germanium selenide, free-standing 2D crystal, lattice fixed to that of GeS; HSEsol; calculated band gap: 0.36 eV
Na₂CoGeO₄ (Pmn2₁); GGA-PBEsol; longest distance from Ge to its first shell of neighbours: 1.793 Å
TiVGa₅ (Pmc2₁), under biaxial strain of +1% in the (010) plane; TPSS; calculated band gap: 0.00 eV
ZrPtS4 (P2/m), -4.5% uniaxial strain along [010]; PBE+D3(BJ) (remark: doubtful); mean electron effective mass: 0.35 m_e
Co₂NiAg (Pmm2); EAM (force field); lowest optical phonon at the zone centre (negative if imaginary): 94.55 cm⁻¹
LiBiTeO₆ (Imma); GGA-PBEsol; mean electron effective mass: 0.37 m_e
AuCuSn₂ (Pnnm), uniaxial [001] strain of +2%; LDA; volume: 20.0 Å³/atom
VSnS₄, free-standing 2D crystal, -2% in-plane biaxial strain; GGA-PBEsol; work function: 5.79 eV
W3ReS4Se4 (P3m1), at 4 GPa; PBE+D3(BJ); density of states within about 0.4 eV of the Fermi level: 0.225 states/eV per atom
BYNO (Fm3̄m), strained +5.4% in shear between [110] and [001]; PET-OMAD-S (machine-learned potential) (remark: without LO-TO splitting); highest zone-center phonon frequency: 766 cm-1; vs measured: unstrained Ba2YNbO6 (Fm-3m): highest zone-centre phonon 806 cm⁻¹ (powder, Raman)
ordered HgS₀.₅Se₀.₅ (P3m1); Stillinger-Weber (force field); elastic constant C44: 19.13 GPa
NaMgAs (P6₃/mmc); GW (G₀W₀@PBEsol); calculated smallest direct gap: 1.112 eV